Formula	Symmetry	System	Functional	Remark	Result	measured
4H-germanium	-	-	DFT-HSE06	-	calculated largest gap near E_F 0.550 eV; calculated E_LUMO − E_HOMO 0.550 eV	-
rhombohedral Mg2 S1 Se1	R-3m	As_S center, 1 in 8	DFT-HSE06	-	calculated largest gap near E_F 2.243 eV; calculated E_LUMO − E_HOMO 0.000 eV; net spin magnetization integrated over the cell 1 μ_B; maximum local spin moment 0.302 μ_B	-
tetragonal Cu3 Ni5	I4/mmm	-	DFT-PBE	-	formation energy per atom 0.04 eV/atom	-
trigonal Al1 As1 Ga1 P1	P3m1	-	WC	-	average volume per atom 21.7 Å3/atom	-
B3 titanium monocarbide	-	-	DFT-PBEsol	-	calculated energy gap 0.36 eV	-
tetragonal Cu1 Mg1 O2	I41/amd	-	PW91	-	density of states within about 0.2 eV of the Fermi energy 0.398 states/eV per atom	-
TiNiCuZn	P4mm	(110) surface, 8.6 Å film	DFT-PBEsol	-	E_vac − E_F 4.34 eV	-
rutile HfO2	P42/mnm	(001) surface, 8.1 Å film	HSE06@PBE	-	calculated lowest direct bandgap 4.828 eV	bulk HfO2 (monoclinic, P21/c): smallest direct gap 5.61 eV (powder, 300 K, diffuse reflectance)
hexagonal molybdenum mononitride	P63/mmc	-	DFT (LDA)	-	unit cell dimension a 2.818 angstrom; c 11.23 angstrom; volumetric mass density 9.459 g/cm^3; ⟨d_NN⟩ 2.134 angstrom; shortest interatomic contact 2.119 angstrom	MoN (phase not stated): density 9180 kg/m³, or 9.18 g/cm³
orthorhombic Ga5 P2 Sb3	Imm2	-	PET-MAD-S 1.6 (machine-learned potential)	-	formation energy per atom -0.30 eV/atom	-
orthorhombic Al2 N5 Sc3	Immm	(010) slab, 6.6 Å film	DFT-PBEsol	-	CBM depth below vacuum 3.08 eV	-
trigonal Cu1 Te2 Y1	P3m1	(11-20) slab, 4.3 Å film	DFT-PBEsol	-	CBM depth below vacuum 3.59 eV	-
tetragonal Bi2 Nb1 O8 V1	I-4m2	-	LDA+U	-	average volume per atom 14.9 Å3/atom	-
tetragonal As2 Lu1 Ni4	P42/mnm	(001) slab, 5.6 Å film	SevenNet-0 (machine-learned potential)	-	surface energy 1.46 J/m²	-
monoclinic Al4 O8 Si1	C2/m	-	MACE-MPA-0 (machine-learned potential)	-	bulk elastic modulus 187 GPa	Al4 O8 Si1 (mullite, Pbam): bulk modulus 167.5 GPa (single crystal, 298 K, derived from single-crystal elastic constants, resonant ultrasound spectroscopy)
tetragonal niobium(IV) carbide	I4/mmm	neutral C_i center, under +1.6% of biaxial strain in the (001) plane, 32-atom cell, Nb-rich	DFT-PBE	-	defect formation enthalpy ΔH_f 5.45 eV	-
Hf2TiSnO8	P2	-	DFT-PBE	-	Hill-averaged shear modulus G_H 46.48 GPa; polycrystalline Young's modulus (Hill) 127.8 GPa; maximum zone-centre vibrational frequency of the computational cell 776.2 cm⁻¹; mixing enthalpy with respect to P2/c HfTiO4 and P2/c HfSnO4 9.531 meV atom⁻¹; Hill-averaged Poisson ratio 0.375; longitudinal wave speed c_L in a polycrystal 5.941 km s⁻¹	-
orthorhombic Si6 V1 W2	Immm	(001) slab, 19.0 Å film	DFT-r2SCAN	-	calculated energy gap 0.00 eV	-
zincite (zinc(II) oxide)	-	neutral V_O center, 36-atom cell	HSE06@PBE	-	calculated largest gap near E_F 2.536 eV; calculated E_LUMO − E_HOMO 2.536 eV	undoped ZnO (wurtzite, P63mc): band gap 3.4 eV (300 K)
orthorhombic Mo1 Si6 W2	Fmmm	(100) slab, 4.6 Å film	DFT-PBE	-	density of states within about 0.2 eV of the Fermi energy 0.566 states/eV per atom	-
low kalsilite (KAlSiO4)	-	-	DFT (LDA)	-	calculated largest gap near E_F 4.444 eV; calculated E_LUMO − E_HOMO 4.444 eV	-
trigonal Co2 Ni1 Si6	P-3m1	(10-10) slab, 13.2 Å film	DFT-PBE	-	density of states within about 0.2 eV of the Fermi energy 0.382 states/eV per atom	-
rhombohedral Al1 Ga3 O6	R3	Si_Ga center (site 2 of 3), 1 in 12	SevenNet-0 (machine-learned potential)	-	substitution energy E_sub -1.30 eV	-
orthorhombic Ca1 O6 Pb1 Ti2	Pmm2	-	BLYP	doubtful: it relaxed to a cell whose proportions differ from the given one's by over 8%	average volume per atom 14.2 Å3/atom	-
trigonal tantalum heminitride	P-3m1	(10-10) slab, 10.8 Å film	DFT (LDA)	-	density of states within about 0.2 eV of the Fermi energy 0.607 states/eV per atom	-
diamond cubic Si	Fd-3m	(111) surface, 12.6 Å film, hydrogen-capped	RPBE	-	valence band maximum below the vacuum level 4.79 eV	-
AgCuAs2Te2	Pmn21	(100) surface, 6.5 Å film	PET-OMat-S (machine-learned potential)	-	surface energy 0.21 J/m²	-
tetragonal O8 Si1 Sn1 Ti2	I-4m2	-	DFT-r2SCAN	-	maximum zone-centre vibrational frequency of the computational cell 931.6 cm⁻¹	-
SiGe	Ama2	(010) surface, 11.1 Å film, hydrogen-capped	SCAN	-	valence band maximum below the vacuum level 4.93 eV	-
tetragonal Ag1 Cl2 Li1	P4/mmm	-	DFT-PBEsol	-	second-order elastic constant C13 35.26 GPa; second-order elastic constant C33 72.01 GPa; second-order elastic constant C44 10.84 GPa	-
fluorite-type cobalt disilicide	-	neutral V_Si center, 24-atom cell, Si-rich	DFT-PBE	-	defect formation enthalpy ΔH_f 2.41 eV	-
Pb4 Se1 Te3	-	two-dimensional structure	revPBE	doubtful: it includes the strain energy of another functional's geometry	E_mix (reference: PbSe and PbTe sheets of the same type) 10.52 meV atom⁻¹	-